formula	symmetry	system	functional	remark	result	experiment
WTeO₆	P4/mmm	at 15 GPa	r2SCAN+SOC	-	volume 12.7 Å³ per atom	-
Ga₂TeS	P6̄m2	-1.5% biaxial strain in the (0001) plane	HSE06	-	calculated band gap 0.70 eV	-
Cu₂InAlO₄	P3̄m1	-1% biaxial strain in the (10-10) plane	HSEsol	-	calculated smallest direct gap 3.378 eV	-
NbW₂MoSe₈	Pmm2	-1.5% biaxial strain in the (010) plane	GFN1-xTB (tight binding)	-	volume 18.2 Å³ per atom	-
Rb₄HCl₃	I4/mmm	-	PBEsol	-	hole mass (harmonic mean over directions) 2.379 m_e; energy relative to the P4/mmm order -0.011 meV/atom	-
GaBP2	P-3m1	-	r2SCAN+rVV10	-	volume 14.4 Å³ per atom	-
HgSbS₂	R3̄m	-	PBE	-	density of states within about 0.2 eV of the Fermi level 0.510 states/eV per atom; mean Fermi velocity 6.107 10⁵ m/s	-
InGaTe₂	I4cm	-	PET-MAD-S 1.6 (machine-learned potential)	doubtful: it includes the strain energy of another functional's geometry	formation energy -0.37 eV per atom	-
vanadium dioxide	-	nanosheet	PBE+U	-	work function 8.23 eV	-
In₄Se₃S	P3m1	-	PBE+D3(BJ)	-	hole mass (harmonic mean over directions) 0.136 m_e	-
SnSiO₄	Pmma	-	PBEsol+D3(BJ)	-	calculated band gap 2.34 eV	-
Sn4S5Se3	Cm	-3% biaxial strain in the (100) plane	PBEsol	-	lattice constant a 12.86 Å; lattice constant b 7.325 Å; lattice constant c 7.153 Å; density 5.133 g/cm³; mean distance to the nearest neighbour 2.581 Å; shortest distance from S to its first shell of neighbours 2.549 Å	-
AlBNSb	Pmm2	at 1.5 GPa	PBE+D3(BJ)	-	density of states within about 0.2 eV of the Fermi level 0.239 states/eV per atom	-
SnGe₂SiO₈	Pm	-4.5% uniaxial strain along [010]	rSCAN	-	mean electron effective mass 0.31 electron masses	-
GaS	-	sheet	PBEsol	-	calculated band gap 2.48 eV	-
1T-vanadium disulfide	-	on the lattice of VSe2	LDA	-	density of states within about 0.2 eV of the Fermi level 0.852 states/eV per atom; mean Fermi velocity 2.597 10⁵ m/s; largest spin moment on one atom 0.014 μB; spin polarisation near the Fermi level 5.56 %	-
wurtzite InP	P63mc	-1.6% uniaxial strain along [1-100]	HSE06@PBE	-	calculated band gap 1.37 eV	InP (P63mc): band gap 1.42 eV (nanostructure, 300 K, photoluminescence)
NaYZr2O6	Amm2	started as Amm2	mBJ	-	calculated smallest direct gap 5.271 eV	-
GeSi2N4	Imma	-	SevenNet-0 (machine-learned potential)	-	volume 9.0 Å³ per atom	-
ThHg2	P63/mmc	-	optB88-vdW	-	calculated band gap 0.00 eV	-
CoAg₃	Cmmm	-	SevenNet-0 (machine-learned potential)	-	volume 16.2 Å³ per atom	-
Li₂TaNbO₆	R3̄	+3% biaxial strain in the (0001) plane, other dimensions held	MACE-MPA-0 (machine-learned potential)	without LO-TO splitting	highest zone-center phonon frequency 852 cm⁻¹	-
Sn₂PbSi	Pmm2	-	PBEsol	-	density 6.142 g/cm³; mean distance to the nearest neighbour 2.699 Å; lattice constant a 4.446 Å; lattice constant b 4.499 Å; lattice constant c 6.388 Å; mean distance from the Pb site to its 4 nearest neighbours 2.777 Å	-
GeSSe	P2/m	-	PBE+D3(BJ)	without LO-TO splitting	highest zone-center phonon frequency 344 cm⁻¹	-